| Compound | Space group | Method | Result | measured |
|---|---|---|---|---|
| SrHfO3 | Pnma | r²SCAN | E_form -3.65 eV/atom | formation enthalpy -426.26 kcal/mol (298 K) |
| MnCl | Pm-3m | r2SCAN+U+rVV10 | E_form -0.33 eV/atom | - |
| MnAs | P3m1 | r²SCAN | maximum local magnetic moment 3.98 Bohr magnetons; spontaneous magnetization 0.00 T; unsigned degree of spin polarisation at EF 0.0 %; ferromagnetic stabilization energy relative to the lowest competing magnetic order -11.8 meV per magnetic atom | MnAs (NiAs type, P63/mmc): ordered moment 3.5 μB (powder, for Mn, 130 K, magnetic form factor extrapolated to zero scattering vector, neutron diffraction); MnAs (P63/mmc): saturation magnetisation 1.09 T (extrapolated to 0 K) |
| tetragonal Mn₄Ru₂TlTe₂ | P4/nmm, #129 | r²SCAN | net magnetic moment μ 0.00 Bohr magnetons per atom | - |
| tetragonal LaCo₂As₂ | I4/mmm, #139 | r²SCAN | net magnetic moment μ 0.40 Bohr magnetons per atom | net moment 0.176 μB/atom (with 1.98 Co atoms per formula unit, at 10 K, from the magnetisation in a field, on a polycrystal) |
| trigonal Sr₂Mn₃FeAs₄ | P3m1, #156 | PBE | net magnetic moment μ 0.10 Bohr magnetons per atom | - |
| tetragonal MnCo₄Be | P4/nmm, #129 | r²SCAN | maximum local magnetic moment 2.80 Bohr magnetons; spontaneous magnetization 1.68 T; unsigned degree of spin polarisation at EF 35 %; ferromagnetic stabilization energy relative to the lowest competing magnetic order 99 meV per magnetic atom | - |
| cubic MnGe | P2₁3, #198 | r²SCAN | atomic volume 14.3 Å^3/atom | - |
| Heusler Ni₂MnSb | - | r²SCAN | atomic volume 13.7 Å^3/atom | volume 13.50 Å³/atom (diffraction) |
| tetragonal Co₂MnSe₃ | I4̄m2, #119 | r²SCAN | net magnetic moment μ 0.00 Bohr magnetons per atom | - |
| cubic CuNi₃O₄ | Pm3̄m, #221 | r²SCAN | ρ 6.96 g/cc; decomposition energy (negative if stable) 46 meV atom⁻¹; atomization energy per atom 4.67 eV/atom; total DOS at the Fermi energy 0.19 per eV per atom | - |
| tetragonal MnSbO | P4/nmm, #129 | r2SCAN+rVV10 | net magnetic moment μ 0.00 Bohr magnetons per atom | - |
| NdZnPO | R-3m | r²SCAN | ρ 5.99 g/cc; decomposition energy (negative if stable) -94 meV atom⁻¹ | - |
| trigonal Th₂Co₁₅Br₂ | P3̄, #147 | r²SCAN | E_form -0.22 eV/atom | - |
| tetragonal NaMn₂GaO₄ | I4̄2m, #121 | r²SCAN | atomic volume 13.0 Å^3/atom | - |
| tetragonal YMnAsO | P4/nmm, #129 | r2SCAN+rVV10 | net magnetic moment μ 0.00 Bohr magnetons per atom | - |
| Ca4Mn4Si3C | P4mm | r²SCAN | ρ 3.40 g/cc; atomization energy per atom 3.91 eV/atom; total DOS at the Fermi energy 0.044 per eV per atom | - |
| Co2TiGe | Fm-3m | r²SCAN | epitaxial strain on GaAs(111) (best simple symmetry-preserving lattice match) 2.4 % | - |
| wurtzite LiBr | P63mc | r²SCAN | atomic volume 25.0 Å^3/atom | LiBr (Fm-3m): volume 20.81 Å³/atom (diffraction) |
| tetragonal MnNiZn | P4mm, #99 | PBE | E_form -0.07 eV/atom | - |
| tetragonal MnFe₄Co₅ | P4/mmm, #123 | r²SCAN | E_form -0.23 eV/atom | - |
| trigonal Ac₂Co₁₅Br₂ | P3̄, #147 | r²SCAN | atomic volume 17.3 Å^3/atom | - |
| tetragonal Bi₂Mn₂O₃Se₂ | I4/mmm, #139 | r²SCAN | maximum local magnetic moment 3.80 Bohr magnetons; spontaneous magnetization 0.00 T; unsigned degree of spin polarisation at EF 0.0 %; ferromagnetic stabilization energy relative to the lowest competing magnetic order -226 meV per magnetic atom | - |
| K2NiF4-type Sr₂MnO₄ | - | r²SCAN | ρ 5.47 g/cc; atomization energy per atom 5.37 eV/atom | - |
| trigonal Ag₆Mo₂O₇IF₃ | P3m1, #156 | r²SCAN | net magnetic moment μ 0.00 Bohr magnetons per atom | - |
| trirutile Fe₂TeO₆ | - | r2SCAN+U | in-plane strain for the best simple symmetry-conserving match to the nickel (001) substrate 6.5 % | - |
| BaGdFe2O5 | P4/mmm | r²SCAN | E_form -2.53 eV/atom | - |
| BaYMgO2(BO3) | P4bm | r²SCAN | computed band-gap energy 4.58 eV | - |
| Y2Mn2O3Se2 | I4/mmm | r²SCAN | atomic volume 16.6 Å^3/atom | - |
| Zn2NiCo2Se5 | P-4m2 | r²SCAN | E_form -0.50 eV/atom | - |
| Sc2CBr | P63/mmc | r²SCAN | net magnetic moment μ 0.00 Bohr magnetons per atom | - |
| tetragonal Mn₂Co₄SiB | P4/mmm, #123 | r²SCAN | atomic volume 10.1 Å^3/atom | - |